Simulation summary

Within DFT (r2SCAN), NaEr(PO4)F (space group C2/m) is found to have an E_form of -3.24 eV/atom.

Within hybrid DFT (HSE06), monoclinic K₃SiTe₃ (space group C2/m) is found to have a calculated minimum direct energy gap of 2.88 eV.

Ru2P (space group Fm-3m) was studied in DFT (r2SCAN), where its magnetization M equals 0.00 μB per atom.

Within DFT (PBEsol), monoclinic AgZnVO₄ (space group Pc) is found to have a magnetization M of 0.00 μB per atom.

When EuMoO3 (perovskite, Pm-3m) is measured, the saturation moment per atom is 1.36 μB (film, in a saturating field, SQUID magnetometry). Within DFT (PBE), perovskite EuMoO₃ is found to have a magnetization M of 0.00 μB per atom.

trigonal BaMnO₂ (space group P3₁21) (transition: Néel) was studied in r²SCAN+U fit to orders, where its paramagnetic Curie temperature θp by total-energy mapping of magnetic orders equals -384 K, its magnon bandwidth W from a fit to the energies of magnetic configurations equals 35 meV and its magnon velocity from energy mapping equals 11.6 km/s.

Experiment gives BeP2O6 (P21/c) a volume of 11.51 Å³/atom (diffraction). monoclinic BeP₂O₆ (space group C2/c) was studied in r²SCAN+rVV10, where its atomic volume equals 13.6 Å^3/atom.

Within DFT (r2SCAN), CaLuY3Si3O13 (space group P63) is found to have an E_form of -3.57 eV/atom.